DFT results

Compound & Symmetry & Case & Theory & Remark & Result & measured \\
\hline
(001) orthorhombic MoW$_{2}$Si$_{6}$ surface & No. 21 & t$_{film}$ = 19.8 Å & revPBE & - & work function 4.07 eV & - \\
tetragonal W$_{2}$B & No. 140 & neutral hydrogen interstitial (H$_{i}$), periodic cell with 24 atoms & r²SCAN & - & largest shift of a host atom 0.047 Å & - \\
GeSb$_{2}$Se$_{2}$Te$_{2}$ & - & neutral antimony antisite on the germanium site (SbGe) in a sheet, pure-element reservoirs, 28-atom supercell & rVV10 & - & formation energy 0.13 eV & - \\
orthorhombic K$_{2}$S$_{3}$ & No. 36 & - & PET-MAD-S 1.6 (machine-learned potential) & - & volume 27.3 Å³ per atom & volume 27.08 Å³/atom (diffraction) \\
rhombohedral CSi$_{3}$ & No. 148 & - & GGA-PBE & doubtful: the cells may differ in a second way, such as a distortion that only some of them made, so their differences needn't come from the stated change & volume 13.6 Å³ per atom & - \\
LaAg$_{2}$Mg & - & (110)-cut slab, thickness: approx. 10 Å, indexing: ordered cell & GGA-PBEsol & - & work function 2.77 eV & - \\
(11$\bar{2}$0) trigonal AlGaB$_{2}$N$_{4}$ surface & No. 156 & t$_{film}$ = 5.8 Å & GGA-PBE & - & surface energy 0.23 J/m² & - \\
AlSb & F-43m & (110) surface, 11.0 Å film & LDA & - & ionization energy 5.01 eV & ionisation energy 5.22 eV (single crystal, (110) face, 2e+17 carriers per cm³, 300 K, p-type, photoemission threshold) \\
(001) cubic Fe surface & No. 225 & t$_{film}$ = 18.7 Å & r²SCAN & doubtful & density of states within about 0.2 eV of the Fermi level 1.754 states/eV per atom & - \\
alpha-SnO & No. 129 & neutral vacancy on the tin sublattice (VSn), O-rich limit, 32-atom supercell & PBE+D3(BJ) & - & formation energy -0.58 eV & - \\
(11$\bar{2}$0) trigonal PtSeTe surface & No. 156 & t$_{film}$ = 5.9 Å & GGA-PBE & - & density of states within about 0.2 eV of the Fermi level 0.331 states/eV per atom & - \\
(11$\bar{2}$0) trigonal AlGa$_{2}$SbAs$_{2}$ surface & No. 156 & t$_{film}$ = 8.3 Å & PBE+D3 & - & ionization energy 4.90 eV & - \\
hexagonal MoSeTe & No. 186 & - & GGA-PBE & - & electron effective mass 0.53 electron masses & - \\
rock-salt ScN & Fm-3m & (001) surface, 15.8 Å film & r²SCAN & - & calculated band gap 0.33 eV & bulk ScN (Fm-3m): band gap 0.9 eV \\
(001) NaCl-type YbS surface & - & t$_{film}$ = 14.1 Å & PET-OMat-S (machine-learned potential) & - & surface energy 0.41 J/m² & - \\
monoclinic ZnMg$_{2}$ & No. 15 & - & MACE-MPA-0 (machine-learned potential) & - & formation energy -0.02 eV per atom & - \\
Si & P-3m1 & neutral Si vacancy, 36-atom cell & GGA-PBE & - & mean outward shift of the defect site's first shell of neighbours -0.124 Å; largest shift of a host atom 0.147 Å & - \\
hexagonal Sn$_{3}$Pt$_{2}$ & No. 194 & neutral vacancy on the platinum sublattice (VPt), periodic cell with 30 atoms & GGA-PBE & doubtful & density of states within about 0.4 eV of the Fermi level 0.307 states/eV per atom & - \\
orthorhombic Bi$_{2}$SO$_{5}$ & No. 39 & neutral vacancy on the bismuth sublattice (VBi) (5-fold site), periodic cell with 32 atoms & PBE+D3(BJ) & doubtful: the moment doesn't fit the electron count, so bands are partly filled on this k-mesh & net spin moment of the cell 1.116 μB; largest spin moment on one atom 0.131 μB & - \\
(11$\bar{2}$0) trigonal Al$_{2}$GaSb$_{3}$ surface & No. 156 & t$_{film}$ = 6.5 Å & r²SCAN & - & surface energy 0.65 J/m² & - \\
matlockite (PbFCl) & P4/nmm & (100) surface, 10.2 Å film & GGA-PBEsol & - & electron affinity 2.93 eV & - \\
trigonal ordered CdS$_{0.5}$Se$_{0.5}$ & No. 156 & neutral vacancy on the sulfur sublattice (VS), pure-element reservoirs, 36-atom supercell & PET-MAD-S 1.6 (machine-learned potential) & - & formation energy 3.01 eV & - \\
hexagonal ordered In$_{0.5}$Ga$_{0.5}$S & No. 187 & neutral vacancy on the sulfur sublattice (VS) (next to 3 In), pure-element reservoirs, 32-atom supercell & PET-OMat-S+D3(BJ) (machine-learned potential) & - & formation energy 2.16 eV & - \\
cinnabar (HgS) & - & (10$\bar{1}$0) surface plane, t$_{film}$ = 11.9 Å & LDA & - & ionization energy 6.12 eV & HgS (phase not stated): ionisation energy 5.9 eV (photoelectric threshold) \\
TaS2 & R-3m & sheet, 3 layers & PBE+D3(BJ) & - & cleavage energy 0.55 J/m² & - \\
trigonal Zn$_{2}$CdS$_{3}$ & No. 156 & neutral vacancy on the cadmium sublattice (VCd), pure-element reservoirs, 24-atom supercell & PET-OMat-S (machine-learned potential) & - & formation energy 3.59 eV & - \\
WZ InP & - & neutral phosphorus self-interstitial (P$_{i}$), periodic cell with 36 atoms & GGA-PBEsol & - & largest shift of a host atom 1.246 Å & - \\
Nb2CN & R-3m & - & WC & - & density of states within about 0.4 eV of the Fermi level 0.325 states/eV per atom & - \\
W2C & P-31m & - & LDA & - & density of states within about 0.4 eV of the Fermi level 0.564 states/eV per atom & - \\
triclinic ordered Sb$_{2}$Se$_{1.5}$Te$_{1.5}$ & No. 2 & neutral vacancy on the tellurium sublattice (VTe) (6-fold site), pure-element reservoirs, 30-atom supercell & SevenNet-l3i5+D3(BJ) (machine-learned potential) & - & formation energy 1.11 eV & - \\
(001) rutile IrO$_{2}$ surface & - & t$_{film}$ = 6.4 Å & SevenNet-0 (machine-learned potential) & - & surface energy 1.51 J/m² & - \\
SiGe & C2/c & neutral Ge vacancy, 64-atom cell & GGA-PBEsol & - & calculated gap between filled and empty levels 0.000 eV & - \\